Computed values

[DFT (PBEsol)] Nb-Ir-Co-Al compound NbIrCoAl [P4mm, #99]: energy of formation = -0.58 eV/atom
[DFT (PBE)] lithium silver chloride (LiAg₃Cl₄) [P4̄3m, #215]: bulk modulus = 28 GPa
[DFT (r2SCAN)] barium nickel osmium oxide (Ba₂NiOsO₆) [P3̄m1, #164]: largest spin moment on one atom = 1.740 μB; vs measured: ordered moment = 1.47 μB (for Ni, 5 K, neutron powder diffraction)
[DFT (PBEsol)] ordered W₀.₅Mo₀.₅Si₂ [C2/m, #12], [001], [010] shear strain component = +4.5%: density of states within about 0.2 eV of the Fermi level = 0.083 states/eV per atom
[DFT (PBEsol)] HfSnO4 [R-3m]: lattice constant a = 3.518 Å, lattice constant c = 18.11 Å, density = 9.273 g/cm³, mean distance to the nearest neighbour = 2.171 Å
[PET-OMat-S (machine-learned potential)] sodium palladium oxide (Na₂PdO₆) [R3̄, #148]: volume = 11.9 Å³/atom
[PBE+D4] magnesium cadmium zinc oxide (MgCd₂ZnO₄) [Pm, #6]: mean electron mass = 0.15 m_e
[PET-MAD-S 1.6 (machine-learned potential)] silicon-I: bulk modulus = 87 GPa; vs measured: bulk modulus = 99 GPa (experimental reference value)
[DFT (PBE)] W-Pt compound W₃Pt [Cmmm, #65], external pressure of 4.5 GPa: density of states within about 0.2 eV of the Fermi level = 0.534 states/eV per atom, mean Fermi velocity = 5.670 10⁵ m/s
[DFT (PBEsol)] Rb₂GeSe₃ [C2/m, #12]: calculated smallest direct gap = 1.530 eV
[DFT (PBE)] ZnSiAsSb [R3m, #160], biaxial ε∥ = -1%, (0001) plane: volume = 25.3 Å³/atom
[PBE+U] bismuth manganese tungsten oxide (Bi₃MnWO₉) [P2₁, #4]: net moment = 0.29 μB/atom